Computed values

GGA-PBEsol predicts that 2H-Au has a volume of 17.0 A^3/atom. Experimentally, it has a volume of 17.77 Å³/atom (diffraction).
TPSS predicts that AuPtTaMg (P4mm, no. 99) ((3,3) superlattice) has an E_f of -0.48 eV atom⁻¹.
rev-vdW-DF2 gives Sr4AgAuO4F2 (C2/m) (remark: doubtful: it includes the strain energy of another functional's geometry) an E_f of -2.51 eV atom⁻¹.
PET-OMAD-S (machine-learned potential) gives Pb₂AuSr (Cmcm, no. 63) an E_f of -0.39 eV atom⁻¹.